Simulation summary

## CuLa2Si2Zn (Amm2)
SevenNet-l3i5 (machine-learned potential) results
volume: 22.2 Å^3/atom

## H2As2ZrO6 (P-3m1)
MACE-MPA-0+D3(BJ) (machine-learned potential) results
remark: doubtful: it relaxed to a cell whose proportions differ from the given one's by over 8%
volume: 15.7 Å^3/atom

## Ga4AlN5 (I-4m2)
GFN1-xTB (tight binding) results
volume: 12.8 Å^3/atom

## AlGa5N4P2 (P3m1)
PBEsol results
volume: 13.9 Å^3/atom

## Cl2GaI (C2/m), under 6 GPa
PET-OMat-S+D3(BJ) (machine-learned potential) results
volume: 25.2 Å^3/atom

## CaSe2Sn (P4/mmm)
SevenNet-l3i5 (machine-learned potential) results
volume: 27.3 Å^3/atom

## F3S2SeY3 (R32)
r²SCAN results
volume: 17.3 Å^3/atom

## Zr2Ag3 (P4/nmm), -1% biaxial strain in the (100) plane
r²SCAN results
volume: 19.2 Å^3/atom

## Ag2HgSe4Si (Pmn21)
r²SCAN results
volume: 25.8 Å^3/atom

## Pb2SSe (I41/amd), at 2 GPa
WC results
volume: 26.7 Å^3/atom

## Cu2GaS4Tl (I-4)
r²SCAN results
volume: 20.4 Å^3/atom

## Ga2Li2Se3Te (C2)
r²SCAN results
volume: 24.9 Å^3/atom

## Zr2PtPdGe2 (P-6m2)
r²SCAN results
volume: 17.3 Å^3/atom

## PdRuTi4 (P4/mmm), -3% (001) biaxial strain
PBEsol results
volume: 14.8 Å^3/atom

## ordered Mg0.2Zn0.8Te (I-4m2)
PBEsol results
volume: 28.9 Å^3/atom

## F6HfSn (Fm-3m)
r²SCAN results
volume: 21.1 Å^3/atom

## CsNaSe (P-6m2)
r2SCAN+D3(BJ) results
volume: 35.3 Å^3/atom
experiment: CsNaSe (P4/nmm): volume = 33.56 Å³/atom (diffraction)

## CsNaZn2P2 (P-3m1)
PET-OMat-S (machine-learned potential) results
volume: 24.6 Å^3/atom

## AsCaMn (P4/nmm)
r2SCAN+D3(BJ) results
remark: doubtful
volume: 20.4 Å^3/atom

## Ga2Al2AsSb3 (P3m1)
PBEsol results
volume: 27.4 Å^3/atom

## Cd2Hg2Se5Zn (R3m), -1.2% (10-10) biaxial strain
HSE06 results
volume: 27.7 Å^3/atom

## LiZrRhSi (F-43m)
PET-MAD-S 1.6 (machine-learned potential) results
volume: 14.7 Å^3/atom

## InSbSn (P3m1), +1.5% uniaxial strain parallel to [0001]
HSE06 results
volume: 29.7 Å^3/atom

## TiAsH (F-43m)
rVV10 results
volume: 16.1 Å^3/atom